{"compound": "GdFeO3-type RhBiO3", "system": "(001)-oriented surface, 5.3 Å film", "method": "r2SCAN", "surface formation energy [J/m2]": 0.93}
{"compound": "Ag2In2GeSe6", "space_group": "Cc", "system": "Al substituting for Ge, 1 in 4", "method": "r2SCAN", "unit-cell parameter a [Å]": 12.97, "b-axis length [Å]": 7.497, "c [Å]": 12.85, "average nearest-neighbor distance at the 4-coordinate dopant site [Å]": 2.358, "relative change in mean atomic volume [%]": -0.424}
{"compound": "PdAsS", "space_group": "P213", "system": "(001)-oriented surface, 11.8 Å film", "method": "LDA", "remark": "doubtful: it includes the strain energy of another functional's geometry", "surface formation energy [J/m2]": 0.72}
{"compound": "MoNb3", "space_group": "P4/mmm", "system": "neutral Mo vacancy (V_{Mo}), 32-atom cell", "method": "r2SCAN+rVV10", "mean density of states in a window of roughly ±0.4 eV centred on E_F [states/eV per atom]": 1.093}
{"compound": "Cu2Au4Ni", "space_group": "I4/mmm", "method": "r2SCAN", "mean density of states in a window of roughly ±0.4 eV centred on E_F [states/eV per atom]": 0.429}
{"compound": "AgIn3Sn2S8", "space_group": "R3m", "system": "P substituting for Sn (6-fold site), 1 in 4", "method": "PBEsol", "mean density of states in a window of roughly ±0.4 eV centred on E_F [states/eV per atom]": 0.120}
{"compound": "In2CuAsTe2", "space_group": "I-4m2", "method": "PET-OMat-S (machine-learned potential)", "Voigt–Reuss–Hill shear modulus [GPa]": 20.45, "Hill Young's modulus E_H [GPa]": 53.29, "single-crystal elastic constant C11 [GPa]": 77.46, "single-crystal elastic constant C12 [GPa]": 23.25, "single-crystal elastic constant C13 [GPa]": 35.88, "single-crystal elastic constant C33 [GPa]": 60.83}
{"compound": "Al5AgTi4", "space_group": "P4/mmm", "system": "neutral Ti vacancy (V_{Ti}) (site 2 of 2), 40-atom cell", "method": "r2SCAN+SOC", "mean density of states in a window of roughly ±0.4 eV centred on E_F [states/eV per atom]": 0.625}
{"compound": "Al2ZnNi5", "space_group": "Cmmm", "system": "neutral Zn vacancy (V_{Zn}), 32-atom cell, from the pure elements", "method": "PBEsol", "formation energy [eV]": 2.18}
{"compound": "Ni3AsS", "space_group": "Pmc21", "system": "(110)-oriented surface, 9.5 Å film", "method": "optB88-vdW", "E_vac − E_F [eV]": 4.85}
{"compound": "CuCo3Nb2", "space_group": "Ama2", "system": "(010)-oriented surface, 8.2 Å film", "method": "HSE06", "E_vac − E_F [eV]": 4.15}
{"compound": "Ga3Al3N2P3As", "space_group": "Cm", "method": "r2SCAN", "ΔE_f [eV per atom]": -0.57}
{"compound": "MnAsSe4", "system": "two-dimensional crystal", "method": "r2SCAN", "unit-cell parameter a [Å]": 3.584, "b-axis length [Å]": 6.271, "height difference Δz between the highest and lowest atoms [Å]": 2.944}
{"compound": "TiLu2MgO6", "space_group": "P21/c", "system": "substitutional Bi on the Ti site (Bi_{Ti}), 1 in 4", "method": "r2SCAN+rVV10", "total spin moment per cell [μB]": 1, "maximum local spin moment [μB]": 0.175}
{"compound": "Sc5GeTe5", "space_group": "C2/m", "system": "(100) surface, 18.1 Å film", "method": "HISS", "E_vac − E_F [eV]": 3.80}
{"compound": "Fe2Si", "space_group": "P-62m", "system": "(10-10) surface, 5.6 Å film", "method": "HSE06", "E_vac − E_F [eV]": 4.66}
{"compound": "GaPt2Sc2", "space_group": "Immm", "system": "(100)-oriented surface, 8.5 Å film", "method": "PBEsol", "mean density of states in a window of roughly ±0.2 eV centred on E_F [states/eV per atom]": 0.738}
{"compound": "PdV2", "space_group": "Fd-3m", "system": "neutral vanadium antisite on the Pd site, 24-atom cell, V-rich", "method": "PBEsol", "formation energy [eV]": 0.32}
{"compound": "Cu3Ag5Co4", "space_group": "P3m1", "system": "substitutional Fe on the Co site (Fe_{Co}) (next to 9 Co and 3 Cu), 25% Fe", "method": "OFR2", "mean density of states in a window of roughly ±0.4 eV centred on E_F [states/eV per atom]": 0.657, "electron spin polarization in an energy window around E_F [%]": -54.36, "total spin moment per cell [μB]": 8.003, "maximum local spin moment [μB]": 2.720}
{"compound": "Zn6Hg2S5Se3", "space_group": "R3m", "method": "HSE06", "unit-cell parameter a [Å]": 3.981, "c [Å]": 78.88}
{"compound": "1T-titanium(IV) sulfide", "space_group": "P-3m1", "system": "substitutional Sn on the S site (Sn_{S}), 1 in 18", "method": "LDA", "computed energy gap between occupied and unoccupied states [eV]": 0.000}
{"compound": "CrRbCl3", "space_group": "C2/c", "system": "(100)-oriented surface, 12.0 Å film", "method": "r2SCAN", "remark": "not the ground state", "computed VBM–CBM gap [eV]": 1.07}
{"compound": "Zn4RuLa2", "space_group": "P4/nmm", "system": "(100)-oriented surface, 7.1 Å film", "method": "PBEsol", "E_vac − E_F [eV]": 3.78}
{"compound": "Zn2MgO3", "space_group": "Cc", "method": "HSE06", "computed direct band gap [eV]": 3.233, "experiment": "Zn2MgO3 (alloy, P63mc): band gap 3.99 eV (film, optical transmission)"}